Calculated properties

SCAN predicts that rhombohedral Li8O6V (R-3) (-1% isotropic strain within the (0001) plane) (remark: doubtful) has a density of states within about 0.4 eV of the Fermi level of 0.188 states/eV per atom and a spin polarisation near the Fermi level of 100 %. GGA-PBEsol gives BeMg3O4 (P3m1) a computed band gap of 3.91 eV. GLLB-SC gives SnGeSiN4 (Pm) an electron effective mass of 0.29 electron masses. DFT-LDA gives chalcopyrite cadmium germanium arsenide (biaxially strained by +1.5% in the (001) plane, cell otherwise fixed) (remark: without LO-TO splitting) a highest zone-center phonon of 254 cm⁻¹. In the lab, unstrained CdGeAs2 (I-42d) shows a highest zone-centre phonon of 273.7 cm⁻¹ (room-temperature micro-Raman). rev-vdW-DF2 predicts that Bi2CoNiO6 (P4mm) (-2% uniaxial strain along [001]) has a magnetic moment of 0.14 μB per atom. GGA-PBEsol gives tausonite (strontium titanium oxide) (-4.5% isotropic strain within the (111) plane) a volume of 11.1 Å³ per atom. Experiment gives unstrained SrTiO3 (Pm-3m) a volume of 11.91 Å³/atom (diffraction). r²SCAN+rVV10 gives FePd (Pm-3m) (remark: not the ground state; doubtful: it includes the strain energy of another functional's geometry) an energy relative to the CuPt type structure of 15.68 meV/atom. SCAN predicts that hexagonal As2InPZn3 (P-6m2) (remark: doubtful: it includes the strain energy of another functional's geometry) has a formation energy of -0.07 eV per atom. GGA-PBEsol gives Cs2TeCl3I3 (R3m) an electron effective mass of 0.46 electron masses. DFT-LDA gives cubic ordered Ga0.25Al0.75N (P-43m) a computed smallest direct gap of 3.416 eV. Measurements on Ga0.25Al0.75N (alloy, P63mc) find a band gap of 5.2 eV (film, doped, 295 K, photoluminescence). GGA-PBEsol predicts that B2 ZrRu (Pm-3m) (remark: without LO-TO splitting) has a highest zone-center phonon of 190 cm⁻¹. GGA-PBEsol predicts that NiZrP2 (P4/nmm) has a formation energy of -1.07 eV per atom. r²SCAN predicts that orthorhombic ordered Ta0.5Nb0.5O2 (Pmmm) (+1% strain along the [010] axis, no transverse cell relaxation) has a density of states within about 0.4 eV of the Fermi level of 0.385 states/eV per atom, an energy relative to the unstrained cell of 1.916 meV/atom and a uniaxial stress, positive in tension of 5.665 GPa. GGA-PBE gives cubic indium (Pm-3m) a lattice constant a of 3.069 Å. GGA-PBEsol gives cubic ordered AlSb0.25As0.75 (P-43m) (+1.5% isotropic strain within the (001) plane) (remark: without LO-TO splitting) a highest zone-center phonon of 382 cm⁻¹. SevenNet-l3i5 (machine-learned potential) gives tetragonal BFN (P4/mmm) an elastic constant C44 of 85.24 GPa, a Poisson's ratio (Hill average) of 0.255, a longitudinal speed of sound in a polycrystal of 6.364 km/s, a transverse speed of sound in a polycrystal of 3.650 km/s and an elastic Debye temperature of 500.8 K. PBE+D3(BJ) gives orthorhombic ordered W0.75Mo0.25Se2 (Imm2) (-0.5% isotropic strain within the (001) plane) a hole mass (harmonic mean over directions) of 0.861 m_e, an energy relative to the unstrained cell of 0.500 meV/atom and a mean in-plane stress, positive in tension of -0.722 GPa. DFT-LDA gives orthorhombic CdS4Sc2 (Ama2) a density of 3.698 g/cm³, a mean distance to the nearest neighbour of 2.468 Å, a lattice constant a of 7.449 Å, a lattice constant b of 7.814 Å and a lattice constant c of 10.20 Å. r²SCAN predicts that tetragonal GeSi5 (I-4m2) (remark: without LO-TO splitting) has a highest zone-center phonon of 504 cm⁻¹. GGA-PBEsol gives cubic AgCu2Sn (Fm-3m) a volume of 15.3 Å³ per atom. MACE-MPA-0 (machine-learned potential) gives tetragonal SbSe5Ta (I4mm) a volume of 47.3 Å³ per atom. GGA-PBEsol gives cubic BST50 (Fm-3m) (-1% isotropic strain within the (111) plane) a computed smallest direct gap of 1.760 eV. In experiments on BaSrTi2O6 (alloy, Pm-3m), the smallest direct gap is 3.96 eV (film, optical transmittance). r²SCAN gives cubic aluminium phosphide a volume of 20.6 Å³ per atom. PBE+D3(BJ)-ATM predicts that ScInN2 (P4/mmm) has a formation energy of -0.84 eV per atom.